First-principles data

M06-SX run on In3PS3 in Cm finished: calculated band gap = 1.73 eV
HSE06+D3(BJ) run on PdNiTe4 (palladium nickel telluride) in P2/m, shear strain of +6.75% between the [001] and [010] directions finished: calculated band gap = 0.00 eV
WC run on Au2Si in Fm-3m finished: calculated band gap = 0.00 eV
DFT (PBEsol) run on ordered CaCuSb0.25As0.75 in I4mm, pressure: 20 GPa finished: calculated band gap = 0.00 eV
r2SCAN meta-GGA run on Cr-Ni compound CrNi in P4/mmm finished: calculated band gap = 0.00 eV
HSEsol run on CsRhSe2 (cesium rhodium selenide) in P-3m1 finished: calculated band gap = 1.77 eV
HSE06 hybrid DFT run on Ti-Pd compound TiPd2 in I4/mmm, -3% uniaxial strain parallel to [001] finished: calculated band gap = 0.00 eV
mBEEF run on Li2HfCl6 (lithium hafnium chloride) in R-3, uniaxial [11-20] strain of -3%, laterally clamped finished: calculated band gap = 4.71 eV
HSE06 hybrid DFT run on CaPdBi in F-43m finished: calculated band gap = 0.00 eV
HSE12s run on AsSbSeTe2 in C2/m finished: calculated band gap = 0.47 eV
TPSS run on L12 TiIr3, +2% (001) biaxial strain, out-of-plane dimension fixed finished: calculated band gap = 0.00 eV
r2SCAN meta-GGA run on ZrWCoSi2 (zirconium tungsten cobalt silicide) in I-4m2, -3% isotropic strain within the (110) plane finished: calculated band gap = 0.00 eV
r2SCAN meta-GGA run on Ag3TlTiS4 in P-43m finished: calculated band gap = 1.69 eV
HSE06 hybrid DFT run on zincblende ZnS, shear strain of +6.75% between the [110] and [001] directions finished: calculated band gap = 3.05 eV; vs expt.: unstrained ZnS (zincblende, F-43m): band gap = 3.68 eV (300 K)
WC run on ordered Sc0.25Ga0.5Al0.25N in P-42m, -2.4% (100) biaxial strain, out-of-plane dimension fixed finished: calculated band gap = 2.72 eV
MN12-SX run on Cs2NaTaTe4 (cesium sodium tantalum telluride) in I-42m finished: calculated band gap = 2.02 eV
HSE06 hybrid DFT run on Mn8B3C in P422 finished: calculated band gap = 0.00 eV
DFT (PBEsol) run on NbMoCo2 in Cmmm finished: calculated band gap = 0.00 eV
WC run on CsLiSeO4 in F-43m finished: calculated band gap = 4.07 eV
r2SCAN+SOC run on CdHg2STe2 in P3m1 finished: calculated band gap = 0.00 eV
HSE06 hybrid DFT run on stannite Cu2HgSnS4, uniaxial [110] strain of +2%, laterally clamped finished: calculated band gap = 0.67 eV; vs expt.: unstrained Cu2HgSnS4 (I-42m): band gap = 0.9 eV (powder, diffuse reflectance)
SCAN0 run on CdInGaSe2Te2 in C2 finished: calculated band gap = 2.63 eV
HSE06 hybrid DFT run on ScZr3 in Pmm2 finished: calculated band gap = 0.00 eV
evGW0@PBEsol run on alpha-cristobalite SiO2 in P41212 finished: calculated band gap = 9.02 eV; vs expt.: SiO2 (phase not stated): band gap = 9.0 eV (indirect)